Computed values

## Cs3Bi2Ta3O12 [R-3m]
r2SCAN meta-GGA results
average volume per atom: 20 Å³ per atom

## trigonal Hf<sub>6</sub>N [P-31m]
r2SCAN meta-GGA results
average volume per atom: 20 Å³ per atom

## tetragonal Al<sub>12</sub>Rh<sub>16</sub>CsAs<sub>4</sub> [P4/mmm]
r2SCAN meta-GGA results
average volume per atom: 17 Å³ per atom

## rhombohedral Sn<sub>4</sub>TlRb<sub>3</sub>O<sub>6</sub> [R3]
r2SCAN meta-GGA results
average volume per atom: 23 Å³ per atom

## rhombohedral Pt<sub>3</sub>Mg [R-3m]
r2SCAN meta-GGA results
average volume per atom: 17 Å³ per atom
measured: Pt3Mg (P4/mmm): volume = 14.00 Å³/atom (diffraction)

## rhombohedral Ga<sub>2</sub>CaAs<sub>2</sub> [R-3m]
r²SCAN+rVV10 results
average volume per atom: 23 Å³ per atom

## triclinic NbCs<sub>4</sub>AsS<sub>3</sub> [P1]
HSE06+D3 results
average volume per atom: 35 Å³ per atom

## high-temperature Ru<sub>2</sub>Ge<sub>3</sub>
r2SCAN meta-GGA results
average volume per atom: 15 Å³ per atom
measured: volume = 14.76 Å³/atom (diffraction)

## rhombohedral W<sub>3</sub>Rh<sub>2</sub>O<sub>12</sub> [R-3]
r²SCAN+U results
average volume per atom: 17 Å³ per atom

## AuInTe2 [I-42d]
r²SCAN+rVV10 results
average volume per atom: 33 Å³ per atom

## triclinic V<sub>7</sub>Ni<sub>8</sub>Sr<sub>2</sub>Ba<sub>2</sub>SiO<sub>32</sub> [P1]
r²SCAN+U results
average volume per atom: 12 Å³ per atom

## monoclinic Nb<sub>10</sub>O<sub>23</sub> [C2/m]
r2SCAN meta-GGA results
average volume per atom: 14 Å³ per atom

## tetragonal HfYGe [P4/nmm]
r2SCAN meta-GGA results
average volume per atom: 23 Å³ per atom

## orthorhombic VZnBiCaO<sub>6</sub> [Ama2]
r2SCAN meta-GGA results
average volume per atom: 15 Å³ per atom

## orthorhombic Ca<sub>3</sub>CsO [Amm2]
r2SCAN meta-GGA results
average volume per atom: 45 Å³ per atom

## trigonal TaGeSi [P3<sub>2</sub>12]
r2SCAN meta-GGA results
average volume per atom: 15 Å³ per atom